With r²SCAN+rVV10, we obtain for LiAgPdI6 (C2/c) a formation energy of -0.45 eV per atom.

With DFT (PBE), we obtain for LuPt2 (Fd-3m) a formation energy of -1.06 eV per atom.

Calculations on Al₂BAs₃ (Cmc2₁, orthorhombic) with HSEsol yield a calculated band gap Eg of 1.70 eV.

With r2SCAN meta-GGA, we obtain for Na₂CrMoS₄ (R3̄m, rhombohedral) an atomic volume of 18.7 Å3/atom.

Calculations on V₂MoO₈ (Cm, monoclinic) with HSE06 hybrid DFT yield a calculated direct gap Eg^dir of 2.74 eV.

With DFT-LDA, we obtain for CsAc₂CuSe₄ (Cmcm, orthorhombic) (compare: mixture) a volume in the local-density approximation of 30.34 Å3/atom and a LDA-calculated formation enthalpy ΔHf at 0 K of -1.562 eV per atom.

With r2SCAN meta-GGA, we obtain for ScRe2Si2 (Pmmn) a magnetization M of 0.00 Bohr magnetons per atom.

With HSE06 hybrid DFT, we obtain for KNi₂Se₂ (I4/mmm, tetragonal) a calculated band gap Eg of 0.00 eV. Experimentally, it has a band gap of 0 eV (a metal, no gap).

With r²SCAN+D4, we obtain for H₂As₄O₂S₃ (P1, triclinic) a ρ of 3.38 g/cm^3 and an energy relative to competing phases of 82 meV/atom.

With r2SCAN meta-GGA, we obtain for K2Ag2F9 (C2/m) a ρ of 3.42 g/cm^3, an energy relative to competing phases of 69 meV/atom and an E_coh of 2.91 eV per atom.

Calculations on Ruddlesden–Popper Na₂Gd₂Ti₃O₁₀ with r2SCAN meta-GGA yield a calculated band gap Eg of 2.57 eV.

With r²SCAN+D4, we obtain for ZrCl3 (P21/m) a ρ of 3.30 g/cm^3 and an energy relative to competing phases of 40 meV/atom. Experimentally, ZrCl3 (hexagonal) has a density of 3 g/cm³.